Simulation summary

r2SCAN+rVV10 gives CaRhBi [Pnma] a shear modulus of 28 GPa and a Young's modulus of 75 GPa.
r2SCAN+U gives Cr3FO12Sr5 [P63, #173] a calculated band gap of 0.54 eV.
DFT-r2SCAN predicts that LaN4PZn2 [I-42m, #121] has an energy of formation of -0.87 eV/atom.
DFT-r2SCAN gives sillenite bismuth silicon oxide an electronic permittivity by r2SCAN of 5.63. When it is measured, the electronic permittivity is 5.7 (long-wavelength limit of the refractive index squared).
DFT-r2SCAN predicts that a neutral O vacancy in Ba3O5Sc2Te [P4/mmm, #123] (O-rich limit) has a defect formation energy of 6.67 eV.
r2SCAN+rVV10 gives F6Li2Pd [P42/mnm, #136] a density of 4.14 g/cm³, an energy above competing phases of -128 meV/atom and a cohesive energy of 3.77 eV/atom. In experiments on it, the density is 4 g/cm³ (Na2SnF6 type, pycnometry).
DFT-r2SCAN gives La6N2Pb3 [I4/mmm, #139] a density of 7.36 g/cm³, an energy above competing phases of 21 meV/atom, a cohesive energy of 4.89 eV/atom and a states at Fermi level of 0.16 per eV per atom.
DFT-PBEsol gives the (031) face of Dy2PdTb [Pnma, #62] a surface energy of 1.16 J/m2.
DFT-HSE06 predicts that Sr3Ta2O8 [C2/c] has a calculated least direct gap of 5.62 eV.
DFT-r2SCAN gives Fe5Sn7 [I4mm, #107] a density of 7.88 g/cm³, an energy above competing phases of 156 meV/atom, a cohesive energy of 3.69 eV/atom and a states at Fermi level of 0.51 per eV per atom.
G₀W₀@r2SCAN gives Ba2O5W [Pnma, #62] (atoms: as cut) a calculated band gap by G0W0 of 4.70 eV. Experimentally, it has a band gap of 3.9 eV (powder, UV-vis diffuse reflectance).
r2SCAN+rVV10 predicts that HgTe2Y3 [P-3m1, #164] has a density of 6.98 g/cm³, an energy above competing phases of 29 meV/atom, a cohesive energy of 4.37 eV/atom and a states at Fermi level of 0.40 per eV per atom.
DFT-r2SCAN gives strontium bismuth niobate [Cmc21, #36] a calculated band gap of 2.82 eV. Experiment gives SrBi2Nb2O9 (Cmc21) a band gap of 3.43 eV (powder, UV-visible absorption edge).
DFT-r2SCAN gives the (01-15) face of Co3FeTb2 [R-3m, #166] a work function of 3.29 eV.
DFT-HSE06 gives LaLuO3 [Pnma] a calculated band gap of 6.36 eV. Experiment gives LaLuO3 (Pnma) an optical gap of 5.6 eV (perovskite).
r2SCAN+rVV10 predicts that MgSn(BO3)2 [R-3] has an energy of formation of -2.57 eV/atom.